In experiments on Fe2O3 (R-3c), the ordered moment is 5 μB (α, corundum, for Fe). When alpha-diiron trioxide (space group No. 167) is calculated with HSE06+D3, the local spin moment on Fe is 3.92 μ_B.
When FePS3 (C2/m) is measured, the ordered moment is 4.52 μB (monoclinic layered, single crystal, for Fe, 2 K, single-crystal neutron diffraction). When FePS3 (space group C2/m) is calculated with PBE, the local spin moment on Fe is 3.26 μ_B.
Experimentally, NdFeO3 (Pnma) has an ordered moment of 4.57 μB (for Fe, 43 K). When orthorhombic NdFeO3 (neodymium ferrite) (space group No. 62) is calculated with BLYP (remark: 4f moments left out), the local spin moment on Fe is 3.56 μ_B.
We ran HSEsol on β-iron monoselenide (space group No. 129) and found that its local spin moment on Fe is 3.29 μ_B.
We ran optB88-vdW on Heusler Fe2VSn and found that its local spin moment on Fe is 1.40 μ_B and its local spin moment on V is 0.00 μ_B.
Measurements on FePt3 (Pm-3m) find an ordered moment of 3.3 μB (Cu3Au type, for Fe, 0 K, saturation moment). When L12 FePt3 (space group Pm-3m) is calculated with r2SCAN, the local spin moment on Fe is 3.61 μ_B and the local spin moment on Pt is 0.16 μ_B.
We ran PBE0 on cubic PrFe4P12 (space group No. 204) (remark: 4f moments left out) and found that its local spin moment on Fe is 0.10 μ_B.
When Fe3P (I-4) is measured, the ordered moment is 1.25 μB (Fe3P type, for Fe, Fe(III) site, neutron diffraction). When schreibersite (triiron phosphide) is calculated with PBE0, the local spin moment on Fe is 3.16 μ_B.
In the lab, Fe2SiO4 (Pnma) shows an ordered moment of 3.88 μB (fayalite, for Fe, 10 K, M1 site, canted, neutron diffraction). When orthorhombic Fe2SiO4 (iron(II) orthosilicate) (space group No. 62) is calculated with HSEsol, the local spin moment on Fe is 3.46 μ_B.
We ran BLYP on berthierite (FeSb2S4) (remark: it relaxed far from the starting structure) and found that its local spin moment on Fe is 3.00 μ_B.
Experiment gives FeWO4 (P2/c) an ordered moment of 4.75 μB (for Fe, 30 K, neutron powder diffraction). We ran PBE+D3 on wolframite-type ferrous tungstate (remark: D3 may have made this false) and found that its local spin moment on Fe is 3.30 μ_B.
In experiments on FeNi3 (Pm-3m), the ordered moment is 2.97 μB (Cu3Au type, for Fe, ordered, neutron diffraction) and the ordered moment is 0.62 μB (Cu3Au type, for Ni, ordered state). When L12 FeNi3 (space group No. 221) is calculated with RPBE, the local spin moment on Fe is 2.98 μ_B and the local spin moment on Ni is 0.70 μ_B.
We ran optB88-vdW on triclinic FeGe(OH)6 (space group No. 1) and found that its local spin moment on Fe is 3.42 μ_B.
As measured, HoFeO3 (Pnma) has an ordered moment of 4.6 μB (for Fe, neutron diffraction). When holmium ferrite perovskite is calculated with revPBE (remark: 4f moments left out), the local spin moment on Fe is 3.58 μ_B.
We ran vdW-DF3-opt2 on cubic Tb3Fe5O12 (TbIG) (space group No. 230) (remark: 4f moments left out) and found that its local spin moment on Fe is 3.48 μ_B.
When Ba2BiFeS5 (Pnma) is measured, the ordered moment is 3.78 μB (for Fe, at a low temperature, by neutron diffraction, on a powder). When orthorhombic Ba2BiFeS5 (space group No. 62) is calculated with AM05, the local spin moment on Fe is 3.16 μ_B.